DFT results

GGA-PBEsol run on Hf2SnVO8 (space group Cmm2, #35) finished: bulk modulus = 219 GPa
MS-PBEl run on In3Al2GaP5Bi (space group Cm) (remark: doubtful: it includes the strain energy of another functional's geometry) finished: ΔE_f = -0.25 eV atom⁻¹
GGA-PBEsol run on NbZr2C (space group Cmcm, #63) finished: min. optical phonon freq. at Γ (imag. as negative) = 52.62 1/cm
GGA-PBEsol run on BaLaAgS2Se (space group Cmcm) finished: ΔE_f = -1.68 eV atom⁻¹
GGA-PBEsol run on Hf4InC2Se (space group P-6m2) finished: bulk modulus = 153 GPa
r²SCAN run on MnRu4Ga3 (space group R-3m, #166), at the lattice parameters of MnCo4Ga3 finished: mean nearest-neighbour distance = 2.455 Å, average distance from the Ru site to its first coordination shell = 2.579 Å
DFT-LDA run on MgHfAg2 (space group Fm-3m) finished: DOS within ~0.2 eV of E_F = 0.463 states/eV per atom, ⟨v_F⟩ = 5.662 10⁵ m/s, G_VRH = 40.66 GPa, isotropic Young's modulus in the Voigt–Reuss–Hill (VRH) scheme = 109.7 GPa, elastic stiffness c11 = 145.7 GPa, elastic stiffness c12 = 108.4 GPa
MACE-MPA-0 (machine-learned potential) run on AlB6N4P3 (space group R3m, #160), +3% biaxial strain in (0001), no Poisson relaxation finished: strain energy = 24.80 meV/atom, direction-averaged in-plane stress σ_ip (positive for tension) = 13.79 GPa
GGA-PBEsol run on CrFe4Pt (space group F-43m, #216) (remark: doubtful) finished: DOS within ~0.2 eV of E_F = 0.736 states/eV per atom, spin polarisation near the Fermi level = -7.38 %, G_VRH = 123.0 GPa, isotropic Young's modulus in the Voigt–Reuss–Hill (VRH) scheme = 306.3 GPa, elastic stiffness c11 = 341.0 GPa, elastic stiffness c12 = 129.9 GPa
LAK run on MgAg2GeSe4 (space group I-42m) finished: calculated band gap E_g = 0.88 eV
GGA-PBEsol run on beta-TeO3, [0001] axis strained uniaxially by -0.8% finished: mean atomic volume = 11.8 Å^3/atom [experimental value: unstrained TeO3 (R-3c): volume = 11.27 Å³/atom (diffraction)]
vdW-DF3-opt1 run on NbRh2Cu (space group P4/mmm), on the lattice of ZrRh2Cu finished: DOS within ~0.2 eV of E_F = 0.292 states/eV per atom, ⟨v_F⟩ = 4.548 10⁵ m/s
GGA-PBEsol run on Cd2Zn3S4Se (space group I-4m2, #119) finished: bulk modulus = 69 GPa
r²SCAN run on RuCoNiAl3 (space group P4mm, #99), +2% biaxial strain in (110), no Poisson relaxation (remark: without LO-TO splitting) finished: highest phonon wavenumber at q = 0 (without LO–TO splitting) = 377 1/cm
GGA-PBEsol run on SrSn2As2 (space group C2/m, #12) finished: mean atomic volume = 27.1 Å^3/atom [experimental value: SrSn2As2 (R3m): volume = 27.27 Å³/atom (diffraction)]
r²SCAN+D3(BJ)-ATM run on Cs2TlTaSe4 (space group I-42m, #121) (remark: without LO-TO splitting) finished: highest phonon wavenumber at q = 0 (without LO–TO splitting) = 275 1/cm